Simulation summary

1. Ba2P2Se6 (P21/c): r²SCAN+rVV10 volume 28.6 Å³/atom; vs lab value: volume 28.68 Å³/atom (diffraction)